Simulation summary

crystal & space group & case & observed & theory & remark & mean atomic volume [A^3/atom] \\
\hline
wurtzite gallium arsenide & - & (0001) plane strained biaxially by +1.5% & unstrained GaAs (F-43m): volume 22.59 Å³/atom (diffraction) & MS2 & - & 23.5 \\
spinel tricobalt tetroxide & - & - & volume 9.43 Å³/atom (301 K, diffraction) & GGA-PBEsol & not the ground state & 9.1 \\
B2 CoGa & Pm-3m & -4.5% biaxial strain in the (001) plane & unstrained CoGa (Pm-3m): volume 11.98 Å³/atom (diffraction) & GGA-PBEsol & - & 11.3 \\
Mg$_{3}$SnS$_{2}$Te$_{2}$ & P4/mmm & - & - & PET-OMat-S (machine-learned potential) & - & 24.6 \\
Zr$_{2}$VCo$_{3}$Si$_{3}$ & Amm2 & - & - & PET-OMat-S (machine-learned potential) & - & 13.9 \\
face-centered cubic tantalum & - & - & Ta (P-421m): volume 18.44 Å³/atom (295 K, diffraction) & GGA-PBEsol & - & 18.2 \\
MgCuN & F$\bar{4}$3m & - & - & PET-OMat-S (machine-learned potential) & - & 11.3 \\
K3P & P63/mmc & - & - & LDA & - & 32.2 \\
V$_{2}$Se$_{5}$ & I4/mmm & - & - & WC & - & 34.0 \\
Ta2O5 & Cmmm & - & Ta2O5 (Pmmm): volume 12.73 Å³/atom (diffraction) & GGA-PBEsol & - & 13.8 \\
Ge$_{2}$BiSb$_{3}$Te$_{8}$ & R3m & (0001) plane strained biaxially by -1% & - & PET-MAD-S 1.6 (machine-learned potential) & - & 30.1 \\
W2S3Te & Imm2 & +1% uniaxial strain along [100] & - & rev-vdW-DF2 & - & 20.5 \\
Na$_{2}$TaNbO$_{6}$ & P4/mmm & - & - & GGA-PBE & - & 12.6 \\
Ni$_{8}$GeSi$_{7}$ & Pm & (100) plane strained biaxially by -1.5% & - & r²SCAN & - & 11.9 \\
GeTa4C4Sn & P3m1 & - & - & MACE-MPA-0 (machine-learned potential) & - & 15.6 \\
MnCuF$_{4}$ & Cmmm & - & - & PET-OMat-S (machine-learned potential) & - & 12.5 \\
Mg$_{3}$Zn$_{5}$O$_{8}$ & Pm & Pm ordering, 42% unlike pairs & - & SevenNet-l3i5 (machine-learned potential) & - & 12.3 \\
MnFe$_{2}$Ni$_{9}$ & P$\bar{3}$m1 & (0001) plane strained biaxially by +3% & - & MEAM (force field) & - & 11.7 \\
SrZrRu$_{2}$Si$_{2}$ & P4mm & - & - & MACE-MPA-0 (machine-learned potential) & - & 20.4 \\
Sn$_{3}$GeO$_{8}$ & Pmmm & - & - & SevenNet-0 (machine-learned potential) & - & 11.9 \\
Si$_{2}$GeSn & P$\bar{6}$m2 & (0001) plane strained biaxially by -1.2% & - & LDA & - & 22.9 \\
Au2CuSn3 & Cmc21 & +2% biaxial strain in the (001) plane & - & PET-OMAD-S (machine-learned potential) & - & 21.6 \\
TaCo2Cu & P3m1 & - & - & MACE-MPA-0 (machine-learned potential) & - & 13.2 \\
Ba$_{2}$ZrTiO$_{6}$ & Fm$\bar{3}$m & external pressure of 10 GPa & - & r²SCAN & - & 13.1 \\